Simulation summary

double perovskite OsNd2LiO6; r²SCAN; bulk modulus K 123 GPa
CsAg3O4 (space group P4/mmm); r²SCAN; bulk modulus K 41 GPa
TlCrSe2O8 (space group P-3); r2SCAN+rVV10; bulk modulus K 34 GPa
Ni2Eu (space group Fd-3m); r²SCAN; bulk modulus K 99 GPa
RhPt2Si (space group P4/mmm), spin polarisation off; r²SCAN; bulk modulus K 263 GPa
Sr3PbO4 (space group Pm-3m); r²SCAN; bulk modulus K 96 GPa
LaAuSn (space group P63mc); r2SCAN+rVV10; bulk modulus K 79 GPa
ZnSi4C3N2 (space group Cmc2_1); r²SCAN; bulk modulus K 220 GPa
CdCrO7S (space group P-1); r²SCAN; bulk modulus K 11 GPa
Sn2Ir (space group Fm-3m); PBE; bulk modulus K 112 GPa
NaRh2As2 (space group I4/mmm); r2SCAN+rVV10; bulk modulus K 59 GPa
BeNaSb (space group P6_3/mmc); r²SCAN; bulk modulus K 37 GPa
Cu2Tl2SiTe4 (space group Ibam); r2SCAN+rVV10; bulk modulus K 30 GPa
Be3Cu (space group P3m1); PBE; bulk modulus K 132 GPa
Mo2VN3 (space group P6_3mc); r²SCAN; bulk modulus K 365 GPa
Bi3Sn4Pt2 (space group R-3m); r²SCAN; bulk modulus K 74 GPa
GdCr2Si2C (space group P4/mmm); r²SCAN; bulk modulus K 152 GPa
titanium dioxide (space group P-31m), spin polarisation off; r2SCAN+U; bulk modulus K 236 GPa [measured: TiO2 (tetragonal): bulk modulus 210.2 GPa (single crystal, 293 K, Reuss value from single-crystal elastic constants)]
In2Au7Pt (space group Amm2); r²SCAN; bulk modulus K 140 GPa
Na3H3O2 (space group Cccm); PBE; bulk modulus K 22 GPa
Ir3EuP (space group I4/mmm); r²SCAN; bulk modulus K 202 GPa
galaxite (manganese aluminate); r2SCAN+U; bulk modulus K 199 GPa [measured: bulk modulus 200 GPa (single crystal, Brillouin scattering)]
V5C2H4 (space group I4/mmm); PBE; bulk modulus K 217 GPa
RhTlTe2 (space group R-3m), spin polarisation off; r²SCAN; bulk modulus K 45 GPa
RhEuAs (space group Pnma); r²SCAN; bulk modulus K 81 GPa
NaH2F3 (space group P2_1/m); PBE; bulk modulus K 19 GPa
Tl5ScO4 (space group C2/c); r2SCAN+rVV10; bulk modulus K 26 GPa
GaNiZr4 (space group I422); r²SCAN; bulk modulus K 117 GPa
RhTcSrSi2 (space group P4/nmm); r²SCAN; bulk modulus K 86 GPa
Pt2K2RbCs (space group P-3m1); r2SCAN+rVV10; bulk modulus K 20 GPa
TaTiLuB6 (space group P-6m2); r²SCAN; bulk modulus K 251 GPa
Re5Ru2B4 (space group R-3m); r²SCAN; bulk modulus K 358 GPa